Computed values

Q: What does DFT (LDA) give for a two-dimensional crystal of tetragonal copper tin oxide (CuSnO₂) [P4mm] (1L nanosheet) (remark: doubtful)?
A: The mean density of states in a window of roughly ±0.2 eV centred on E_F is 0.251 states/eV per atom.

Task: estimate the DFT (LDA) result for a (11-20)-oriented surface of rhombohedral magnesium tin arsenide (Mg₂Sn₂As₃) [R3m] (d_slab = 10.1 Å).
Answer: mean density of states in a window of roughly ±0.2 eV centred on E_F 0.160 states/eV per atom

Task: estimate the DFT (LDA) result for orthorhombic nickel germanide.
Answer: mean density of states in a window of roughly ±0.2 eV centred on E_F 0.295 states/eV per atom

Q: What does DFT-PBEsol give for hexagonal PbPt(10-10) (d_slab = 11.2 Å)?
A: The mean density of states in a window of roughly ±0.2 eV centred on E_F is 0.464 states/eV per atom.

Q: What does DFT-r2SCAN give for orthorhombic Ir-Co-Al compound Ir₅CoAl₆(010) [Cmmm] (d_slab = 19.1 Å)?
A: The mean density of states in a window of roughly ±0.2 eV centred on E_F is 0.243 states/eV per atom, the spin polarization near the Fermi level is -4.31 % and the largest local spin magnetic moment μ_spin is 1.151 μ_B.

Q: What does DFT (LDA) give for tetragonal chromium manganese telluride (CrMnTe₂) [P4/mmm]?
A: The mean density of states in a window of roughly ±0.2 eV centred on E_F is 0.545 states/eV per atom, the ⟨v_F⟩ is 5.468 10⁵ m/s, the spin polarization near the Fermi level is 13.44 % and the largest local spin magnetic moment μ_spin is 4.325 μ_B.

Task: estimate the DFT-PBEsol result for Co [Fm-3m].
Answer: mean density of states in a window of roughly ±0.2 eV centred on E_F 1.145 states/eV per atom, ⟨v_F⟩ 3.727 10⁵ m/s, spin polarization near the Fermi level -73.65 % and largest local spin magnetic moment μ_spin 1.586 μ_B
In experiments on Co (cubic close-packed (fcc), nanocrystalline, Fm-3m), the ordered moment is 1.8 μB (film, 21.6 nm, for Co, 300 K, SQUID magnetometry).

Task: estimate the DFT-PBE result for rhombohedral Co-Mn compound CoMn(10-10) [R-3m] (d_slab = 4.9 Å) (remark: doubtful).
Answer: mean density of states in a window of roughly ±0.2 eV centred on E_F 1.925 states/eV per atom

Task: estimate the rev-vdW-DF2 result for hexagonal platinum silicide (Pt₂Si₃) [P6₃/mmc].
Answer: mean density of states in a window of roughly ±0.2 eV centred on E_F 0.310 states/eV per atom

Task: estimate the DFT-PBEsol result for a (010)-oriented surface of orthorhombic ZrP₂ (zirconium diphosphide) [Pnma] (d_slab = 7.0 Å) (remark: doubtful).
Answer: mean density of states in a window of roughly ±0.2 eV centred on E_F 0.287 states/eV per atom

Q: What does WC give for tetragonal Ti₄CN₃(110) [P4/mmm] (d_slab = 6.3 Å)?
A: The mean density of states in a window of roughly ±0.2 eV centred on E_F is 0.333 states/eV per atom.

Task: estimate the DFT-PBEsol result for a (100)-oriented surface of tetragonal barium cobalt iron arsenide (BaCoFeAs₂) [I-4m2] (d_slab = 5.8 Å) (remark: doubtful).
Answer: mean density of states in a window of roughly ±0.2 eV centred on E_F 1.115 states/eV per atom

Q: What does WC give for the (010) surface of Pt2Si [Pnma] (5.5 Å film) (remark: doubtful)?
A: The mean density of states in a window of roughly ±0.2 eV centred on E_F is 0.344 states/eV per atom.

Q: What does DFT (LDA) give for alpha-yttrium dicarbide(100) (d_slab = 9.1 Å) (remark: doubtful)?
A: The mean density of states in a window of roughly ±0.2 eV centred on E_F is 0.328 states/eV per atom.

Task: estimate the DFT-PBE result for CaAg2P2 [I4/mmm].
Answer: mean density of states in a window of roughly ±0.2 eV centred on E_F 0.382 states/eV per atom

Task: estimate the PBE+D3 result for 6R-calcium disilicide.
Answer: mean density of states in a window of roughly ±0.2 eV centred on E_F 0.153 states/eV per atom

Task: estimate the DFT-r2SCAN result for marcasite-type copper diselenide(100) (d_slab = 10.1 Å).
Answer: mean density of states in a window of roughly ±0.2 eV centred on E_F 0.608 states/eV per atom

Task: estimate the DFT-PBE result for bcc indium(111) (d_slab = 15.1 Å) (remark: doubtful).
Answer: mean density of states in a window of roughly ±0.2 eV centred on E_F 0.311 states/eV per atom

Task: estimate the DFT-PBE result for pyrite-type palladium diselenide(010) (d_slab = 6.3 Å).
Answer: mean density of states in a window of roughly ±0.2 eV centred on E_F 0.245 states/eV per atom

Task: estimate the DFT (LDA) result for rhombohedral Sn₂SiC(11-20) [R3m] (d_slab = 5.8 Å).
Answer: mean density of states in a window of roughly ±0.2 eV centred on E_F 0.507 states/eV per atom

Q: What does DFT-PBE give for orthorhombic Ta₂AsP(010) [Imm2] (d_slab = 5.1 Å)?
A: The mean density of states in a window of roughly ±0.2 eV centred on E_F is 0.832 states/eV per atom.

Q: What does DFT (LDA) give for alpha-titanium(0001) [P6₃/mmc] (d_slab = 20.4 Å)?
A: The mean density of states in a window of roughly ±0.2 eV centred on E_F is 1.299 states/eV per atom.

Task: estimate the DFT (LDA) result for rhombohedral titanium niobium carbide (TiNbC₂) [R-3m].
Answer: mean density of states in a window of roughly ±0.2 eV centred on E_F 0.321 states/eV per atom and ⟨v_F⟩ 6.045 10⁵ m/s

Task: estimate the DFT-PBEsol result for the (110) surface of TaNiSi [F-43m] (7.9 Å film).
Answer: mean density of states in a window of roughly ±0.2 eV centred on E_F 0.410 states/eV per atom